DFT-PBEsol gives Y2InGaS6 in P-6m2 a formation energy per atom of -1.29 eV atom⁻¹.
DFT-r2SCAN gives tetragonal ZnMg3S2Se2 in #139 an average electron effective mass of 0.26 m_e.
DFT-PBEsol predicts that monoclinic HgCd3Te4 in #8 (+1% (100) biaxial strain) has a longest Te bond length in the first coordination shell of 2.834 Å and a strain perpendicular to the (100) plane of -0.828 %.
r2SCAN+D3(BJ)-ATM predicts that rhombohedral AsGaSe2Te in #160 has a V/N of 24.1 Å³ per atom.
As measured, NbN (phase not stated) has a formation enthalpy of -59 kcal/mol, or -1.28 eV/atom (298 K). DFT-PBE predicts that hexagonal NbN in #189 has a formation energy per atom of -1.18 eV atom⁻¹.
When unstrained Sn2Nb (Fddd) is measured, the volume is 22.19 Å³/atom (diffraction). PET-MAD-S 1.6 (machine-learned potential) predicts that orthorhombic Sn2Nb in #70 (uniaxially strained by -1.2% along [001]) has a V/N of 22.3 Å³ per atom.
DFT-PBEsol predicts that monoclinic AlCr2As in #4 (+3% (100) biaxial strain) has a cell length a of 4.564 Å, a length of lattice vector b of 4.856 Å, a length of lattice vector c of 4.893 Å, a crystal density of 6.311 g/cm³, a mean distance to the closest neighbouring atom of 2.405 Å and a shortest bond length from Al to its first coordination sphere of 2.501 Å.
DFT-PBEsol predicts that Ge5C3 in Cm (+3% biaxial strain in the (001) plane, other dimensions held) has a density of states within about 0.2 eV of the Fermi energy of 0.124 states/eV per atom and an avg. in-plane stress (+ = tension) of 7.214 GPa.
rSCAN predicts that cubic perovskite HfSrO3 has a V/N of 13.8 Å³ per atom.
DFT-PBEsol predicts that orthorhombic NbPb2ScO6 in #38 (-3% (100) biaxial strain) (remark: doubtful) has an average electron effective mass of 0.96 m_e.
WC predicts that trigonal CuPdCo in #164 (+0.75% (0001) biaxial strain) has a net magnetization of 0.65 Bohr magnetons per atom.
HSE06@PBE gives a freestanding sheet of SnO (uniaxially strained in-plane by +4%, normal to a shortest lattice vector, remaining dimensions unchanged) an IP of 6.02 eV.
DFT (LDA) predicts that a freestanding sheet of WO2 has an average electron effective mass of 0.37 m_e.
revTPSS predicts that orthorhombic VWC2 in #25 (+3% (001) biaxial strain) has a density of states within about 0.2 eV of the Fermi energy of 0.728 states/eV per atom and an avg. Fermi velocity vF of 3.073 10⁵ m/s.
vdW-DF-cx gives rhombohedral ThP2C in #166 (in the unit cell of ThB2C) a density of states within about 0.4 eV of the Fermi energy of 0.394 states/eV per atom.
CHGNet 0.3.0 (machine-learned potential) gives tetragonal CrMgK2F6 in #139 (5 GPa) a V/N of 13.4 Å³ per atom.
DFT-PBEsol gives Zr3Sn in Fm-3m (+1.5% uniaxial strain along [111]) a lowest ω_opt(Γ) (< 0 if imaginary) of 119.9 cm-1.
Experimentally, Au (Fm-3m) has a volume of 16.88 Å³/atom (293 K, diffraction). TPSS predicts that face-centered cubic Au has a V/N of 17.5 Å³ per atom.
DFT-PBEsol gives orthorhombic AlInSb2 in #46 a V/N of 31.9 Å³ per atom.
PBE+D3 gives CuAu-type BiLi (4 GPa) a V/N of 21.0 Å³ per atom.
revPBE predicts that monoclinic CuAu2Ni in #12 (3 GPa) (remark: doubtful) has a density of states within about 0.2 eV of the Fermi energy of 0.556 states/eV per atom.
DFT-PBEsol predicts that orthorhombic Ni2Pd4Si3 in #38 has a V/N of 12.9 Å³ per atom.
TPSS gives trigonal Al3B3N4As2 in #156 (remark: doubtful: it includes the strain energy of another functional's geometry) a formation energy per atom of -0.09 eV atom⁻¹.
DFT (LDA) gives orthorhombic SnSiO4 in #65 a calculated VBM–CBM gap of 2.36 eV.